Computed values

With PBEsol, we obtain for the Fe-Co compound FeCo7 in P-6m2, hexagonal (+1.6% equibiaxial strain in (0001)) a cell parameter a of 4.989 Å, a cell length c of 3.957 Å, a theoretical density of 9.120 g/cc, an avg. NN distance r_NN of 2.446 Å, a shortest bond length from Fe to its first coordination sphere of 2.451 Å and a first-shell Fe bond distance (max.) of 2.494 Å.

Calculations on HfCoNi2Si4 in Pm with PBEsol yield a cell parameter a of 5.252 Å, a lattice constant b of 3.658 Å, a cell length c of 5.469 Å, a theoretical density of 7.549 g/cc, an avg. NN distance r_NN of 2.319 Å and a lattice angle β of the conventional cell of 102.0 degrees.

Calculations on ordered InP0.875As0.125 in Cm, monoclinic with r2SCAN yield a cell parameter a of 14.53 Å, a lattice constant b of 8.386 Å, a cell length c of 7.262 Å, a theoretical density of 4.819 g/cc, an avg. NN distance r_NN of 2.560 Å and a lattice angle β of the conventional cell of 109.5 degrees.

With PBE, we obtain for Ga3PAs2 in Cm (+1% uniaxial strain along [010]) a cell parameter a of 6.915 Å, a lattice constant b of 12.13 Å, a cell length c of 6.917 Å, a theoretical density of 4.728 g/cc, an avg. NN distance r_NN of 2.430 Å and a shortest bond length from As to its first coordination sphere of 2.455 Å.

With PBEsol, we obtain for ordered CdS0.5Se0.5 in R3m, rhombohedral (+1% equibiaxial strain in (0001)) a cell parameter a of 4.254 Å, a cell length c of 20.49 Å, a theoretical density of 5.209 g/cc, an avg. NN distance r_NN of 2.561 Å, a shortest bond length from S to its first coordination sphere of 2.529 Å and a first-shell S bond distance (max.) of 2.565 Å.

Calculations on Ca2MgPbGe2 in P-4m2 (-1.2% biaxial strain in the (110) plane) with PBE yield a cell parameter a of 5.034 Å, a cell length c of 6.734 Å, a theoretical density of 4.448 g/cc, an avg. NN distance r_NN of 3.018 Å, a shortest bond length from Ca to its first coordination sphere of 3.060 Å and a first-shell Ca bond distance (max.) of 3.592 Å.

Calculations on the rubidium copper oxide Rb3CuO2 in P2_1/c, monoclinic with PBEsol yield a cell parameter a of 6.678 Å, a lattice constant b of 9.610 Å, a cell length c of 9.347 Å, a theoretical density of 4.201 g/cc, an avg. NN distance r_NN of 2.291 Å and a lattice angle β of the conventional cell of 111.9 degrees. Experimentally, it has a = 9.319, b = 9.658, c = 6.759 Å (X-ray diffraction, on the paper's own axes).

Calculations on the gadolinium rhenium carbide Gd2ReC2 in Pnma, orthorhombic with PBE+U yield a cell parameter a of 6.639 Å, a lattice constant b of 5.209 Å and a cell length c of 10.00 Å.

With PBE, we obtain for Ni4SiGeO8 in F-43m a cell parameter a of 8.223 Å, a theoretical density of 5.536 g/cc, an avg. NN distance r_NN of 1.829 Å, a shortest bond length from O to its first coordination sphere of 1.676 Å and a first-shell O bond distance (max.) of 1.805 Å.

Calculations on the Li-Mg-Eu compound Li12Mg16Eu in I-43m, cubic with PBE+U yield a cell parameter a of 10.84 Å.

Calculations on ReRu3 in P63/mmc with PBEsol yield a cell parameter a of 5.414 Å, a cell length c of 4.282 Å, a theoretical density of 14.95 g/cc, an avg. NN distance r_NN of 2.649 Å, a shortest bond length from Ru to its first coordination sphere of 2.649 Å and a first-shell Ru bond distance (max.) of 2.713 Å.

Calculations on La2Lu2N3F3 in Pm, monoclinic (+2% equibiaxial strain in (001)) with r2SCAN yield a cell parameter a of 6.176 Å, a lattice constant b of 3.781 Å, a cell length c of 6.894 Å, a theoretical density of 7.502 g/cc, an avg. NN distance r_NN of 2.315 Å and a shortest bond length from La to its first coordination sphere of 2.329 Å.

Calculations on the Sr-Co-Sn compound SrCo9Sn2 in P4/mbm, tetragonal with PBE yield a cell parameter a of 8.265 Å and a cell length c of 4.971 Å.

With LDA, we obtain for K2Zn3N2Te in P6/mmm, hexagonal (pressurized to 0.5 GPa) a cell parameter a of 6.141 Å, a theoretical density of 3.821 g/cc, an avg. NN distance r_NN of 2.266 Å, a shortest bond length from Te to its first coordination sphere of 3.546 Å, a first-shell Te bond distance (max.) of 3.546 Å and a (V − V_0)/V_0 of -1.451 %.

Calculations on AgNO3 in R3c, rhombohedral (+2% [0001] uniaxial strain) with PBEsol yield a cell parameter a of 5.061 Å, a cell length c of 17.30 Å, a theoretical density of 4.411 g/cc, an avg. NN distance r_NN of 1.492 Å, a shortest bond length from N to its first coordination sphere of 1.263 Å and a first-shell N bond distance (max.) of 1.263 Å. Experimentally, unstrained AgNO3 (R3c) has a = 5.16, c = 16.58 Å (diffraction structure determination). Experimentally, unstrained AgNO3 (orthorhombic, Pbca) has a density of 4352 kg/m³ (293 K).

With PBEsol, we obtain for SiC2 in P-3m1, trigonal (-0.5% equibiaxial strain in (0001)) a cell parameter a of 2.900 Å, a cell length c of 7.434 Å, a theoretical density of 3.197 g/cc, an avg. NN distance r_NN of 1.628 Å, a shortest bond length from Si to its first coordination sphere of 1.826 Å and a first-shell Si bond distance (max.) of 1.826 Å.